Computed values

## Lu2Pt8GaSb [R3m, No. 160], P = 5 GPa
PBEsol results
remark: doubtful: the average over energy may be far from the value at the Fermi level itself, and can even change the other way
density of electronic states g(E) within roughly 0.4 eV on either side of the Fermi level: 0.432 states/eV per atom

## ordered In0.5Al0.5N [P3m1, No. 156], ε_biax = +2% in the (10-10) plane
PBEsol results
cell length c: 5.558 Å
D_calc: 5.331 g cm⁻³
⟨dNN⟩: 1.967 Å
shortest center-to-vertex distance in the N coordination polyhedron: 1.888 Å
distance from nitrogen to the furthest atom in its first coordination sphere: 2.208 Å
lattice strain Δd/d0 of the (10-10) planes: -1.498 %

## LaNi3In6 [Pmmn, No. 59]
PBE results
maximum site-projected spin moment: 0.000 μB

## Sn2CGe [R3m, No. 160]
PET-MAD-S 1.6 (machine-learned potential) results
formation energy from the elements: 0.61 eV atom⁻¹

## SiC [P-6m2], started as WC type
PET-OMat-S (machine-learned potential) results
remark: doubtful: it includes the strain energy of another functional's geometry
energy relative to the P-6m2 phase: 823.3 meV per atom

## GdB12 [Fm-3m, No. 225]
PBEsol results
net magnetic moment μ: 0.53 μB per atom

## GeSi4C5 [I-4], -3% uniaxial strain along [110], other dimensions held
mBJ results
computed E_gap: 2.10 eV

## YPt3B [Pm-3m, No. 221]
SCAN results
V/N: 15.6 Å³ per atom

## MnPS3 [C2/m]
rev-vdW-DF2 results
maximum site-projected spin moment: 4.156 μB
lab value: ordered moment = 4.43 μB (monoclinic layered, antiferromagnetic, for Mn, neutron powder diffraction)

## ZrGeTe [P4/nmm]
r2SCAN+rVV10 results
remark: without LO-TO splitting
ω_max(Γ): 239 cm⁻¹

## cubic VC
PBEsol results
density of electronic states g(E) within roughly 0.2 eV on either side of the Fermi level: 0.544 states/eV per atom
⟨vF⟩: 4.794 10⁵ m/s

## CsCl-type CsBr
WC results
remark: doubtful
direction-averaged hole mass mh (harmonic mean): 1.039 m₀